DFT results

monoclinic Sr₂Ga₂Al₂TeS₇ in Cm, No. 8, +2.4% strain along [100], no Poisson relaxation / DFT-HSE06 / theoretical smallest direct gap 3.799 eV
cubic perovskite SrSiO₃ / RS-DDH / theoretical smallest direct gap 6.077 eV
trigonal KAgZrF₆ (potassium silver zirconium fluoride) in P312, No. 149, at p = 5 GPa / DFT-HSE06 / theoretical smallest direct gap 5.360 eV
trigonal Cd₂SeTe in P3m1, No. 156 / HLE17 / theoretical smallest direct gap 0.950 eV
trigonal MgCd₂STe₂ in P3m1, No. 156 / DFT-HSE06 / theoretical smallest direct gap 1.578 eV / hole mass (harmonic mean over directions) 0.297 m_e
rhombohedral AlB₃As₄ in R3m, No. 160, at p = 10 GPa / DFT-HSE06 (remark: doubtful) / theoretical smallest direct gap 1.854 eV
monoclinic Ag₂HgCl₂Br₂ in C2, No. 5 / DFT (LDA) / theoretical smallest direct gap 1.046 eV
monoclinic SnSi₄ (tin silicide) in C2/m, No. 12 / PBE0 / theoretical smallest direct gap 1.602 eV
Mg4HfGe3O12 in P-1 / GW (G0W0 from HSE06) / theoretical smallest direct gap 6.159 eV
cubic Cd₃ZnO₄ (cadmium zinc oxide) in P4̄3m, No. 215, ε_biax = -0.5% in the (110) plane / DFT-HSE06 / theoretical smallest direct gap 1.215 eV / energy relative to the unstrained cell 0.342 meV/atom / mean in-plane stress, positive in tension -0.724 GPa [expt.: unstrained Cd3ZnO4 (alloy, Fm-3m): optical gap 2.8 eV]
AcF2I in P-3m1, -2.4% uniaxial strain along [1-100] / HSE06+D3(BJ) / theoretical smallest direct gap 5.233 eV / energy relative to the unstrained cell 3.945 meV/atom / uniaxial stress, positive in tension -2.308 GPa
rhombohedral LaInSe₂ (lanthanum indium selenide) in R3m, No. 160 / HISS / theoretical smallest direct gap 2.512 eV
orthorhombic PbZn₂Te₃ (lead zinc telluride) in Imm2, No. 44, in the HgZn₂Te₃ lattice / DD-r2SCANH / theoretical smallest direct gap 2.289 eV
monoclinic CaP₄ (calcium phosphide) in P2₁/c, No. 14 / HISS / theoretical smallest direct gap 2.059 eV
two-layer pseudowollastonite (CaSiO₃), ε_biax = +1% in the (001) plane / DFT (LDA) / theoretical smallest direct gap 4.819 eV
tetragonal Sr₃Sc₂O₆ (strontium scandium oxide) in I4/mmm, No. 139 / DFT-PBEsol / theoretical smallest direct gap 2.560 eV
monoclinic MgSiO₃ in C2/m, No. 12, ε_biax = +2.4% in the (001) plane / DFT-HSE06 / theoretical smallest direct gap 6.434 eV [expt.: unstrained MgSiO3 (enstatite, Pbca): band gap 8.8 eV (300 K, normal-incidence specular reflectance)]
tetragonal InHCl in I4/mmm, No. 139 / HISS / theoretical smallest direct gap 3.789 eV
tetragonal GaAlN₂ (gallium aluminum nitride) in P4/mmm, No. 123 / optB88-vdW / theoretical smallest direct gap 1.699 eV
monoclinic Lu₂Si₂Se₇ in C2/m, No. 12 / DFT-r2SCAN / theoretical smallest direct gap 1.491 eV
tetragonal InGa₆P₇ (indium gallium phosphide) in I4̄m2, No. 119, in the InGa₆As₇ lattice / DFT-r2SCAN / theoretical smallest direct gap 1.114 eV
tetragonal Cd₂GeSe₄ in I4̄2m, No. 121, ε_biax = +2.4% in the (001) plane / CAM-B3LYP+SOC / theoretical smallest direct gap 4.562 eV
FeSi-type RuSi in P213, -1% biaxial strain in the (111) plane / DFT-HSE06 / theoretical smallest direct gap 0.745 eV [expt.: unstrained RuSi (P213): band gap 0.26 eV (electrical transport)]
orthorhombic Sc₂S₂Te in Immm, No. 71, ε_biax = +1.5% in the (100) plane / PBEsol0 / theoretical smallest direct gap 2.788 eV